Relaxed structures from a DFT study of Ga on Ta's site in SrBi2Ta2O9 (Cmc21)

They can include metastable forms and reference structures, such as a clean host or a free molecule. Learned potentials proposed many of the starting structures, and made any amorphous part.

A periodic cell (Bi16GaO72Sr8Ta15, charge -2), relaxed in r2SCAN with forces of up to 0.24 eV/Å left:
112
Lattice="0 0 -11.1166 0 11.1055 -5.5583 12.5713 -2.7764 0" pbc="T T T"
O 10.412 8.425 -15.553
O 1.696 8.357 -15.418
O 6.297 8.415 -15.116
O 12.565 3.912 -14.082
O 8.631 4.572 -14.095
O 3.952 7.325 -14.098
Ta 10.48 4.19 -14.02
Ta 2.106 6.922 -14.025
Sr 0.058 9.764 -13.998
Bi 5.011 3.953 -13.509
Bi 7.545 6.747 -13.532
Bi 5.019 9.536 -13.527
O 10.441 2.681 -12.774
O 10.419 8.223 -12.77
O 2.107 5.494 -12.711
O 1.692 2.741 -12.635
O 10.893 5.492 -12.619
O 1.693 8.286 -12.639
O 6.289 2.687 -12.321
O 6.264 5.45 -12.339
O 6.298 8.226 -12.335
O 8.626 0.998 -11.335
O 12.56 1.649 -11.31
O 3.954 3.775 -11.321
O 8.627 6.527 -11.344
O 12.55 7.182 -11.288
O 3.96 9.337 -11.341
Ta 2.11 9.758 -11.31
Sr 0.046 1.386 -11.164
Ta 10.481 1.384 -11.242
Ta 2.094 4.125 -11.191
Sr 0.032 6.946 -11.215
Ta 10.474 6.93 -11.241
Bi 7.497 4.312 -10.763
Bi 7.541 -1.198 -10.733
Bi 5.019 7.125 -10.745
Bi 4.893 1.561 -10.577
O 10.442 2.871 -9.986
O 10.44 8.419 -9.987
O 2.124 0.053 -9.918
O 1.697 2.826 -9.855
O 2.112 5.619 -9.934
O 1.696 8.375 -9.864
O 10.871 0.07 -9.849
O 10.866 5.606 -9.839
O 6.267 5.653 -9.576
O 6.296 8.429 -9.553
O 6.257 0.083 -9.537
O 6.276 2.868 -9.539
O 8.634 -0.96 -8.557
O 3.958 7.33 -8.555
O 12.518 -1.628 -8.525
Ta 10.509 -1.378 -8.456
Ga 2.077 1.423 -8.464
O 3.971 1.804 -8.547
O 12.564 3.909 -8.524
Ta 10.475 4.178 -8.457
O 8.622 4.548 -8.523
Ta 2.1 7 -8.464
Sr 0.036 4.147 -8.436
Sr 0.029 9.729 -8.449
Bi 7.556 1.181 -7.968
Bi 4.928 3.865 -7.968
Bi 7.525 6.716 -7.971
Bi 5.029 9.543 -7.951
O 10.444 2.672 -7.212
O 10.451 8.224 -7.218
O 10.868 -0.06 -7.05
O 2.08 -0.041 -7.138
O 1.678 2.77 -7.074
O 2.117 5.527 -7.146
O 10.892 5.485 -7.061
O 1.695 8.31 -7.08
O 6.28 -0.108 -6.769
O 6.291 2.667 -6.759
O 6.254 5.446 -6.758
O 6.29 8.212 -6.775
O 8.624 0.997 -5.773
O 3.955 3.76 -5.758
O 8.636 6.528 -5.782
O 3.958 9.341 -5.774
Sr 0.055 1.375 -5.715
Ta 10.482 1.383 -5.676
O 12.551 1.655 -5.73
Ta 2.092 4.107 -5.737
Sr 0.038 6.939 -5.663
Ta 10.48 6.934 -5.683
O 12.565 7.2 -5.737
Ta 2.111 9.754 -5.625
Bi 7.552 -1.208 -5.172
Bi 5.019 1.551 -5.198
Bi 7.512 4.33 -5.221
Bi 5.032 7.106 -5.206
O 2.111 0.044 -4.356
O 10.434 2.875 -4.423
O 2.103 5.598 -4.376
O 10.886 0.058 -4.286
O 1.685 2.814 -4.292
O 10.891 5.618 -4.283
O 6.272 0.096 -3.997
O 6.284 2.864 -3.999
O 6.27 5.642 -3.998
O 12.568 -1.64 -2.973
O 8.639 -0.997 -3.005
O 3.945 1.77 -2.999
Ta 10.488 -1.374 -2.903
Ta 2.093 1.402 -2.903
Sr 0.024 4.178 -2.884
Bi 7.518 1.224 -2.378
O 2.107 -0.044 -1.591
O 10.887 -0.068 -1.5
O 6.294 -0.135 -1.228

A periodic cell (Bi16GaO72Sr8Ta15), relaxed in r2SCAN with forces of up to 0.34 eV/Å left:
112
Lattice="0 0 -11.1166 0 11.1055 -5.5583 12.5713 -2.7764 0" pbc="T T T"
O 10.453 8.396 -15.538
O 1.711 8.371 -15.391
O 6.307 8.434 -15.112
O 8.649 4.506 -14.162
O 0.01 6.701 -14.064
O 3.957 7.323 -14.067
Ta 10.507 4.157 -14.017
Sr 12.563 6.932 -13.982
Ta 2.1 6.963 -13.951
Bi 5.013 4.025 -13.558
Bi 7.563 6.758 -13.508
Bi 5.006 9.508 -13.523
O 10.463 2.666 -12.761
O 10.367 8.197 -12.773
O 2.105 5.45 -12.739
O 1.67 2.697 -12.617
O 10.873 5.472 -12.626
O 1.663 8.246 -12.585
O 6.293 2.677 -12.365
O 6.286 5.442 -12.333
O 6.309 8.238 -12.338
O 3.959 3.765 -11.413
O 3.948 9.317 -11.354
O 8.614 1.001 -11.323
O 0.005 4.384 -11.281
O 8.618 6.461 -11.299
O 12.525 7.19 -11.272
Ta 2.099 9.761 -11.291
Sr 12.57 -1.402 -11.211
Ta 10.461 1.362 -11.23
Ta 2.107 4.091 -11.194
Sr 0.009 6.911 -11.193
Ta 10.474 6.922 -11.23
Bi 5.062 1.554 -10.961
Bi 7.546 -1.183 -10.738
Bi 7.524 4.367 -10.704
Bi 5.012 7.144 -10.745
O 2.214 0.054 -10
O 10.448 2.847 -9.973
O 10.407 8.403 -9.982
O 2.144 5.596 -9.945
O 1.695 8.383 -9.854
O 10.863 0.035 -9.847
O 1.753 2.772 -9.844
O 10.872 5.583 -9.836
O 6.23 0.128 -9.595
O 6.307 8.437 -9.57
O 6.145 2.829 -9.526
O 6.254 5.655 -9.524
O 8.599 -0.996 -8.601
Ga 1.88 1.231 -8.589
O 3.962 7.359 -8.569
O 12.525 -1.63 -8.486
Ta 10.444 -1.396 -8.459
Sr 0.056 4.122 -8.458
Ta 10.483 4.162 -8.458
O 8.624 4.517 -8.53
O 0.017 6.651 -8.539
Ta 2.096 6.979 -8.478
Sr 0.021 9.725 -8.446
Bi 7.452 1.274 -8.043
Bi 7.561 6.792 -7.961
Bi 5 9.527 -7.981
Bi 4.98 4.104 -7.929
O 3.327 2.146 -7.654
O 2.017 -0.169 -7.23
O 10.511 2.672 -7.187
O 2.194 5.499 -7.167
O 10.462 8.232 -7.214
O 10.819 -0.094 -7.054
O 2.025 2.704 -7.067
O 10.902 5.479 -7.071
O 1.679 8.258 -7.067
O 6.234 -0.053 -6.805
O 6.228 2.702 -6.805
O 6.274 5.501 -6.761
O 6.309 8.252 -6.792
O 0.121 4.26 -5.881
O 8.639 6.545 -5.801
O 3.959 9.296 -5.826
O 8.616 1.059 -5.726
Ta 10.453 1.346 -5.699
Sr 0.073 1.406 -5.689
O 4.028 3.904 -5.655
Sr 0.016 6.904 -5.664
Ta 10.494 6.918 -5.69
Ta 2.109 9.701 -5.66
O 0.009 9.966 -5.739
Ta 2.162 4.234 -5.614
Bi 7.524 -1.182 -5.208
Bi 4.997 1.619 -5.207
Bi 7.564 4.352 -5.177
Bi 5.051 7.13 -5.197
O 2.13 0.102 -4.427
O 10.591 2.815 -4.421
O 2.082 5.669 -4.378
O 10.909 0.042 -4.305
O 1.756 2.847 -4.271
O 10.883 5.585 -4.305
O 6.263 0.114 -4.018
O 6.317 2.877 -3.991
O 6.304 5.663 -3.988
O 12.568 -1.639 -2.998
O 8.63 -0.975 -3.019
Ta 10.484 -1.376 -2.916
Ta 2.113 1.397 -2.889
O 3.962 1.778 -2.922
Sr 0.01 4.163 -2.851
Bi 7.543 1.209 -2.481
O 2.117 -0.114 -1.661
O 10.872 -0.071 -1.507
O 6.235 -0.037 -1.226

A periodic cell (Bi16GaO72Sr8Ta15, charge +2), relaxed in r2SCAN with forces of up to 0.42 eV/Å left:
112
Lattice="0 0 -11.1166 0 11.1055 -5.5583 12.5713 -2.7764 0" pbc="T T T"
O 10.404 8.39 -15.519
O 6.308 8.439 -15.099
O 8.627 4.544 -14.17
O 12.568 3.952 -14.082
Ta 2.104 6.914 -14.053
Sr 12.543 6.902 -14.067
O 3.968 7.288 -14.134
Ta 10.486 4.169 -14.038
Bi 7.523 6.856 -13.558
Bi 5.046 4.136 -13.55
Bi 4.953 9.584 -13.466
O 10.494 2.71 -12.742
O 10.333 8.255 -12.732
O 1.734 8.384 -12.732
O 10.851 5.51 -12.642
O 2.083 5.595 -12.621
O 6.268 2.686 -12.402
O 6.299 5.498 -12.364
O 6.294 8.272 -12.321
O 0.071 10.03 -11.485
O 8.606 1.058 -11.361
O 4.016 3.888 -11.405
Sr 0.018 1.432 -11.271
Ta 10.462 1.364 -11.254
O 0.039 4.311 -11.301
Sr 0.015 6.851 -11.287
Ta 10.465 6.913 -11.255
O 3.921 9.27 -11.343
Ta 2.154 4.143 -11.203
O 8.63 6.524 -11.216
Ta 2.037 9.605 -11.181
Bi 5.083 1.575 -10.94
Bi 7.51 -1.186 -10.739
Bi 7.565 4.395 -10.734
Bi 4.973 7.168 -10.749
O 10.541 2.84 -9.969
O 10.555 8.381 -9.959
O 10.848 0.019 -9.876
O 1.856 2.724 -9.911
O 10.997 5.595 -9.886
O 1.644 8.282 -9.907
O 2.128 5.542 -9.839
O 2.162 -0.023 -9.728
O 6.234 0.161 -9.604
O 6.213 2.887 -9.553
O 6.279 8.454 -9.563
O 6.234 5.632 -9.514
O 8.57 -0.964 -8.588
O 8.664 4.573 -8.64
O 3.945 7.387 -8.599
O 12.492 -1.685 -8.464
Ta 10.421 -1.386 -8.467
Ga 1.755 1.438 -8.532
Sr 12.564 1.384 -8.499
Ta 10.506 4.193 -8.482
O 0.052 6.67 -8.439
Ta 2.092 6.943 -8.378
Sr 0.014 9.752 -8.409
Bi 7.519 1.216 -8.028
Bi 5.086 4.16 -8.048
Bi 7.535 6.852 -7.97
Bi 4.942 9.524 -7.966
O 10.448 2.722 -7.195
O 1.738 2.816 -7.198
O 10.441 8.263 -7.201
O 10.827 -0.04 -7.099
O 10.888 5.522 -7.097
O 1.735 8.372 -7.105
O 2.414 0.269 -6.973
O 2.269 5.572 -7.039
O 3.796 0.69 -6.947
O 6.263 -0.066 -6.804
O 6.179 2.632 -6.837
O 6.285 5.462 -6.817
O 6.285 8.278 -6.788
O 8.606 1.032 -5.786
O 0.022 4.393 -5.8
O 8.612 6.555 -5.803
O 3.969 9.35 -5.761
Sr 12.539 -1.38 -5.716
Ta 10.448 1.382 -5.713
Ta 2.064 4.056 -5.737
Sr 0.017 6.925 -5.684
Ta 10.475 6.947 -5.702
O 0.013 10.006 -5.72
O 3.952 3.598 -5.63
Ta 2.118 9.781 -5.592
Bi 7.499 -1.19 -5.246
Bi 5.04 1.713 -5.213
Bi 7.625 4.418 -5.162
Bi 4.989 7.182 -5.162
O 1.622 2.728 -4.368
O 10.486 2.833 -4.406
O 1.713 8.302 -4.361
O 2.017 -0.082 -4.285
O 10.88 0.035 -4.323
O 2.093 5.497 -4.307
O 10.859 5.588 -4.334
O 6.193 0.17 -4.105
O 6.343 2.916 -4.012
O 6.302 5.693 -3.999
O 3.941 1.69 -3.321
O 8.593 -1.008 -3.032
Ta 10.439 -1.358 -2.933
O 0.026 1.172 -2.889
Ta 2.049 1.391 -2.929
Sr 0.024 4.176 -2.906
Bi 7.531 1.244 -2.469
O 1.841 2.801 -1.605
O 2.176 0.049 -1.494
O 10.841 -0.042 -1.542
O 6.209 -0.003 -1.243

A periodic cell (Bi16GaO72Sr8Ta15, charge -1, atomic moments summing to 0.8 μB), relaxed in r2SCAN:
112
Lattice="0 0 -11.1166 0 11.1055 -5.5583 12.5713 -2.7764 0" pbc="T T T"
O 10.405 8.427 -15.558
O 1.693 8.366 -15.416
O 6.283 8.425 -15.103
O 12.558 3.914 -14.093
O 8.622 4.558 -14.119
O 3.949 7.33 -14.11
Ta 10.485 4.185 -14.021
Ta 2.098 6.924 -14.027
Sr 0.047 9.758 -13.999
Bi 5.003 3.957 -13.495
Bi 7.534 6.759 -13.513
Bi 5.016 9.531 -13.512
O 10.438 2.676 -12.783
O 10.411 8.221 -12.775
O 2.108 5.489 -12.725
O 1.695 2.741 -12.638
O 10.876 5.489 -12.622
O 1.691 8.284 -12.643
O 6.283 2.67 -12.303
O 6.264 5.445 -12.332
O 6.287 8.219 -12.328
O 8.625 0.992 -11.339
O 12.56 1.65 -11.313
O 3.954 3.766 -11.326
O 8.617 6.532 -11.329
O 12.55 7.19 -11.305
O 3.956 9.322 -11.334
Ta 2.107 9.764 -11.312
Sr 0.041 1.39 -11.172
Ta 10.482 1.385 -11.243
Ta 2.092 4.13 -11.192
Sr 0.028 6.95 -11.214
Ta 10.474 6.934 -11.239
Bi 7.521 4.338 -10.75
Bi 7.536 -1.21 -10.722
Bi 4.96 1.574 -10.676
Bi 4.992 7.129 -10.738
O 10.438 2.875 -9.994
O 10.439 8.425 -9.991
O 2.148 0.073 -9.915
O 1.69 2.834 -9.855
O 2.117 5.632 -9.948
O 1.687 8.386 -9.868
O 10.864 0.07 -9.85
O 10.869 5.613 -9.843
O 6.253 0.096 -9.529
O 6.292 2.865 -9.528
O 6.218 5.611 -9.544
O 6.295 8.405 -9.548
O 8.62 4.56 -8.552
O 3.951 7.336 -8.558
O 12.516 -1.634 -8.525
Ta 10.508 -1.382 -8.457
O 8.624 -0.974 -8.55
Ga 2.028 1.434 -8.464
O 3.952 1.899 -8.527
O 12.556 3.917 -8.535
Ta 10.474 4.181 -8.46
Ta 2.087 7.01 -8.468
Sr 0.024 4.158 -8.443
Sr 0.026 9.737 -8.446
Bi 7.603 1.137 -7.951
Bi 7.52 6.728 -7.978
Bi 5.043 3.847 -7.911
Bi 5.012 9.517 -7.937
O 10.435 2.673 -7.217
O 2.094 5.534 -7.163
O 10.461 8.225 -7.225
O 10.867 -0.059 -7.057
O 2.106 -0.035 -7.15
O 1.668 2.775 -7.078
O 10.886 5.487 -7.064
O 1.694 8.318 -7.081
O 6.284 -0.121 -6.759
O 6.243 5.399 -6.793
O 6.284 8.191 -6.767
O 6.33 2.625 -6.736
O 3.971 3.809 -5.851
O 8.628 0.974 -5.77
Ta 2.082 4.12 -5.753
O 8.621 6.529 -5.805
O 3.954 9.333 -5.769
Sr 0.052 1.382 -5.706
Ta 10.48 1.382 -5.679
O 12.557 1.654 -5.733
Sr 0.035 6.947 -5.667
Ta 10.471 6.935 -5.687
O 12.564 7.203 -5.73
Ta 2.107 9.763 -5.619
Bi 7.554 -1.237 -5.167
Bi 5.048 1.512 -5.159
Bi 4.997 7.12 -5.165
Bi 7.548 4.318 -5.144
O 2.119 0.053 -4.365
O 10.427 2.879 -4.435
O 2.11 5.609 -4.392
O 10.888 0.063 -4.286
O 1.732 2.827 -4.302
O 10.876 5.62 -4.289
O 6.278 0.076 -3.99
O 6.292 2.86 -3.977
O 6.269 5.65 -4.004
O 8.637 -0.995 -2.997
O 0.005 1.151 -2.988
O 3.961 1.76 -2.979
Ta 10.491 -1.369 -2.903
Ta 2.101 1.403 -2.901
Sr 0.032 4.173 -2.886
Bi 7.539 1.197 -2.364
O 2.107 -0.044 -1.593
O 10.889 -0.068 -1.502
O 6.275 -0.129 -1.208

A periodic cell (Bi16GaO72Sr8Ta15, charge +1, atomic moments summing to 0.9 μB), relaxed in r2SCAN with forces of up to 0.54 eV/Å left:
112
Lattice="0 0 -11.1166 0 11.1055 -5.5583 12.5713 -2.7764 0" pbc="T T T"
O 10.403 8.408 -15.53
O 1.681 8.369 -15.43
O 6.334 8.424 -15.097
O 12.562 3.947 -14.086
O 8.627 4.552 -14.143
Ta 2.095 6.936 -14.058
O 3.954 7.328 -14.143
Ta 10.487 4.179 -14.021
Sr 12.553 6.938 -14.035
Bi 5.014 4.041 -13.553
Bi 7.533 6.789 -13.548
Bi 5.026 9.547 -13.486
O 10.479 2.706 -12.746
O 2.084 5.531 -12.716
O 10.384 8.241 -12.75
O 1.716 8.326 -12.663
O 1.712 2.754 -12.646
O 10.879 5.514 -12.626
O 6.3 2.689 -12.378
O 6.287 5.476 -12.331
O 6.309 8.228 -12.316
O 3.976 3.841 -11.449
O 3.936 9.345 -11.401
O 0.104 10.057 -11.435
O 8.617 1.034 -11.306
O 0.025 4.372 -11.279
Sr 0.002 1.419 -11.244
Ta 10.461 1.376 -11.235
Ta 2.127 4.169 -11.224
O 8.636 6.531 -11.239
Sr 0.017 6.883 -11.245
Ta 10.455 6.924 -11.245
Ta 2.062 9.621 -11.156
Bi 5.1 1.536 -10.956
Bi 5.029 7.11 -10.752
Bi 7.555 -1.172 -10.721
Bi 7.536 4.341 -10.734
O 10.499 2.873 -9.98
O 10.519 8.402 -9.976
O 10.858 0.047 -9.854
O 2.075 0.074 -9.879
O 1.831 2.835 -9.858
O 2.151 5.64 -9.939
O 10.987 5.622 -9.873
O 1.667 8.358 -9.833
O 6.241 0.14 -9.576
O 6.21 2.869 -9.568
O 6.293 8.427 -9.565
O 6.242 5.624 -9.521
O 8.58 -0.978 -8.591
Ga 1.749 1.484 -8.588
O 8.658 4.589 -8.615
O 3.952 7.37 -8.557
O 12.485 -1.641 -8.506
Ta 10.429 -1.374 -8.457
Ta 10.5 4.198 -8.474
O 0.037 6.678 -8.493
Sr 0.003 4.169 -8.449
Ta 2.104 6.942 -8.39
Sr 0.007 9.758 -8.385
Bi 7.522 1.241 -7.987
Bi 5.092 4.136 -7.989
Bi 7.577 6.825 -7.95
Bi 5.012 9.522 -7.983
O 3.501 0.583 -7.551
O 2.257 0.05 -7.186
O 10.446 2.72 -7.203
O 10.443 8.252 -7.206
O 10.817 -0.05 -7.075
O 1.754 2.724 -7.115
O 2.179 5.491 -7.142
O 10.893 5.511 -7.083
O 1.715 8.308 -7.062
O 6.285 -0.093 -6.785
O 6.224 2.67 -6.838
O 6.288 5.477 -6.803
O 6.308 8.271 -6.781
O 8.606 1.037 -5.764
O 12.563 1.609 -5.786
O 8.621 6.546 -5.821
Sr 12.557 -1.348 -5.67
Ta 10.46 1.394 -5.697
O 3.977 3.784 -5.684
Ta 2.117 4.07 -5.728
Sr 0.015 6.921 -5.667
Ta 10.48 6.944 -5.687
O 12.555 7.219 -5.743
O 3.956 9.366 -5.741
Ta 2.109 9.772 -5.616
Bi 7.544 -1.201 -5.199
Bi 5.017 1.607 -5.191
Bi 7.587 4.361 -5.151
Bi 5.015 7.173 -5.166
O 2.152 0.05 -4.39
O 10.467 2.863 -4.41
O 2.078 5.588 -4.386
O 10.864 0.061 -4.301
O 1.685 2.793 -4.308
O 10.864 5.609 -4.305
O 6.274 0.09 -3.989
O 6.341 2.866 -3.998
O 6.302 5.68 -4.006
O 8.62 -1.006 -3.011
O 3.957 1.818 -2.982
Ta 10.477 -1.361 -2.912
O 0.007 1.165 -2.948
Ta 2.107 1.417 -2.893
Sr 0.018 4.182 -2.897
Bi 7.544 1.219 -2.491
O 2.123 -0.048 -1.6
O 10.859 -0.04 -1.519
O 6.232 -0.004 -1.209

A periodic cell (Bi16GaO72Sr8Ta15, charge +2), relaxed in r2SCAN with forces of up to 0.48 eV/Å left:
112
Lattice="0 0 -11.1166 0 11.1055 -5.5583 12.5713 -2.7764 0" pbc="T T T"
O 10.425 8.414 -15.533
O 1.646 8.399 -15.438
O 6.238 8.514 -15.033
O 8.621 4.56 -14.095
O 0.028 6.706 -14.096
O 3.915 7.648 -14.085
Ta 10.475 4.184 -14.02
Ta 2.045 6.967 -14.049
Sr 12.547 6.963 -14.048
Bi 4.985 4.03 -13.536
Bi 7.573 6.721 -13.497
Bi 5.088 9.502 -13.43
O 2.156 5.522 -12.752
O 10.362 8.242 -12.759
O 10.488 2.711 -12.744
O 1.719 2.733 -12.636
O 10.909 5.52 -12.638
O 1.649 8.307 -12.644
O 6.267 2.676 -12.355
O 6.283 5.452 -12.306
O 6.327 8.198 -12.285
O 3.948 9.321 -11.535
O 0.116 10.101 -11.452
O 3.977 3.798 -11.426
O 8.611 1.018 -11.268
O 0.04 4.381 -11.297
O 8.636 6.512 -11.277
Ta 10.455 6.932 -11.256
Sr 0.006 1.42 -11.235
Ta 10.462 1.376 -11.232
Ta 2.121 4.158 -11.22
Sr 0.019 6.89 -11.227
Ta 2.053 9.675 -11.219
Bi 5.024 1.549 -10.927
Bi 7.516 -1.124 -10.696
Bi 7.521 4.304 -10.707
Bi 5.022 7.065 -10.693
O 2.028 0.137 -9.988
O 10.494 2.867 -9.979
O 2.168 5.668 -9.976
O 10.508 8.406 -9.985
O 10.884 0.051 -9.855
O 10.978 5.628 -9.882
O 1.736 8.419 -9.857
O 1.833 2.851 -9.826
O 6.2 2.825 -9.559
O 6.136 0.082 -9.49
O 6.231 5.595 -9.496
O 6.286 8.419 -9.534
O 8.589 -0.958 -8.601
Ga 1.764 1.448 -8.574
O 8.649 4.577 -8.599
O 12.494 -1.635 -8.457
Ta 10.434 -1.366 -8.457
Ta 10.498 4.201 -8.478
O 0.045 6.696 -8.537
O 3.966 7.363 -8.538
Sr 0.022 4.164 -8.433
Ta 2.101 6.951 -8.413
Sr 0.007 9.754 -8.404
Bi 7.492 1.231 -7.974
Bi 5.064 4.102 -7.941
Bi 7.564 6.811 -7.92
Bi 4.986 9.52 -7.931
O 3.744 0.226 -7.821
O 2.39 -0.044 -7.366
O 10.478 2.727 -7.2
O 2.179 5.479 -7.184
O 10.433 8.253 -7.213
O 10.815 -0.034 -7.074
O 1.834 2.69 -7.099
O 10.884 5.513 -7.092
O 1.704 8.296 -7.074
O 6.281 -0.159 -6.78
O 6.238 2.661 -6.808
O 6.254 5.475 -6.777
O 6.287 8.256 -6.726
O 8.594 1.056 -5.783
O 0.023 4.385 -5.774
O 8.615 6.547 -5.816
O 12.543 7.217 -5.783
O 3.936 9.356 -5.757
Sr 12.569 -1.308 -5.671
Ta 10.447 1.398 -5.696
O 4.004 3.81 -5.688
Ta 2.134 4.087 -5.73
Sr 0.009 6.922 -5.684
Ta 10.477 6.948 -5.691
Ta 2.08 9.778 -5.641
Bi 4.985 1.608 -5.156
Bi 7.536 4.373 -5.154
Bi 4.966 7.209 -5.154
Bi 7.567 -1.225 -5.113
O 2.183 0.112 -4.471
O 10.474 2.87 -4.404
O 2.182 5.653 -4.41
O 10.849 0.068 -4.304
O 1.708 2.837 -4.291
O 10.864 5.605 -4.305
O 6.268 0.1 -3.977
O 6.32 2.875 -3.969
O 6.282 5.721 -3.99
O 8.613 -1.019 -3.005
O 0.008 1.169 -2.971
O 3.964 1.821 -2.978
Ta 10.479 -1.363 -2.911
Ta 2.105 1.416 -2.906
Sr 0.013 4.17 -2.893
Bi 7.519 1.238 -2.47
O 2.128 -0.087 -1.674
O 10.854 -0.04 -1.52
O 6.217 0.004 -1.173
